Simulation summary

1. Li$_{2}$Al$_{2}$SiGe$_{3}$O$_{12}$ (#1), under uniaxial strain of +1.6% in the [100] direction, other dimensions fixed: PBE nearest-neighbor distance averaged over all atoms 1.768 Å, shortest bond length from Ge to its first coordination sphere 1.717 Å, largest Ge–ligand distance in the first coordination shell 1.795 Å
2. Pb2HfTiO6 (P4/mmm): PBEsol calculated minimum direct energy gap 1.645 eV
3. CSi$_{7}$ (#121): GFN1-xTB (tight binding) effective mass of electrons 0.34 m_0
4. Pd2In3 (C2/m), at 0.5 GPa: PBEsol a-axis lattice constant 5.547 Å, unit-cell parameter b 3.152 Å, cell length c 11.04 Å, density ρ 9.712 g/cc, nearest-neighbor distance averaged over all atoms 2.761 Å, ⟨d⟩ from the Pd site to its 12 NNs 2.970 Å
5. AgCuAl$_{2}$ (#187), -1% equibiaxial strain in (0001): PET-MAD-S 1.6 (machine-learned potential) (remark: without LO-TO splitting) highest optical phonon frequency at Γ 289 cm^-1
6. SrSnS3 (R3m): LDA (remark: doubtful: it includes the strain energy of another functional's geometry) ΔE$_{f}$ -0.91 eV/atom
7. CdHgSSe (#156), uniaxial strain ∥ [11-20]: +1.5%: Stillinger-Weber (force field) minimum optical phonon frequency ω$_{min}$ at the Γ point (imaginary modes negative) 67.41 cm^-1
8. palladium diphosphide (PdP$_{2}$) (#15), at the lattice parameters of NiP$_{2}$: TASK calculated electronic band gap 0.68 eV
9. ordered MoS$_{0.5}$Se$_{1.5}$ (#187): r2SCAN+rVV10 ΔE$_{f}$ -0.82 eV/atom
10. Zr$_{2}$TiSiO$_{8}$ (#65): MACE-MPA-0 (machine-learned potential) ΔE$_{f}$ -3.12 eV/atom
11. Al$_{2}$NP (#160), -1% equibiaxial strain in (11-20): PET-OMat-S+D3(BJ) (machine-learned potential) mean atomic volume 14.6 Å³/atom
12. B2 cobalt aluminide, at p = 6 GPa: MEAM (force field) (remark: without LO-TO splitting) highest optical phonon frequency at Γ 312 cm^-1
13. NiCl2 (C2/m): HSEsol (remark: not the ground state) largest local magnetic moment (spin contribution) 1.678 Bohr magnetons [experimental value: NiCl2 (R-3m): ordered moment = 2.11 μB (for Ni)]
14. SbAlPAs (P3m1): r2SCAN ΔE$_{f}$ -0.16 eV/atom
15. molybdenum monocarbide (MoC) (#194): MACE-MPA-0 (machine-learned potential) (remark: doubtful: it relaxed to a cell whose proportions differ from the given one's by over 8%) mean atomic volume 10.2 Å³/atom
16. ferroelectric LiNbO3 (R3c), -2% uniaxial strain along [11-20]: PBEsol cell length c 13.89 Å, density ρ 4.716 g/cc, nearest-neighbor distance averaged over all atoms 1.905 Å, shortest bond length from Nb to its first coordination sphere 1.869 Å, largest Nb–ligand distance in the first coordination shell 2.152 Å, strain averaged over the two transverse directions 0.488 % [experimental value: unstrained LiNbO3 (R3c): a = 5.15, c = 13.864 Å (single crystal, 298 K, congruent composition); unstrained LiNbO3 (trigonal, R3c): density = 4655 kg/m³ (298 K)]